Computed values

SevenNet-l3i5 (machine-learned potential) predicts that Pb3ZrTi2O9 (space group P-3m1, no. 164) has a volume per atom of 14 Å3/atom. MACE-MPA-0 (machine-learned potential) gives RbCeOSe (space group Pmm2, no. 25) a softest optical mode frequency at q = 0 (negative if unstable) of 46.29 1/cm. DFT (PBEsol) gives Ba3B2As4 (space group P212121, no. 19) (+2% biaxial strain in the (010) plane) a calculated smallest direct gap of 1.463 eV. DFT (PBE) gives Sc2AlN3 (space group P-3m1, no. 164) (at 3 GPa) (remark: without LO-TO splitting) a top zone-centre optical mode of 695 1/cm. HSEsol gives SrSnF4 (space group P21, no. 4) a calculated energy gap of 4.7 eV. PET-OMat-S (machine-learned potential) predicts that ZrNb4CrN6 (space group P3m1) has a heat of formation of -1.0 eV/atom. r2SCAN meta-GGA predicts that CdZn3SSe3 (space group R3m, no. 160) (+2% uniaxial strain along [1-100]) has a conduction-band effective mass of 0.13 m_e. r²SCAN+rVV10 gives BP (space group P63/mmc, no. 194) a volume per atom of 16 Å3/atom. Measurements on BP (F-43m) find a volume of 11.68 Å³/atom (diffraction).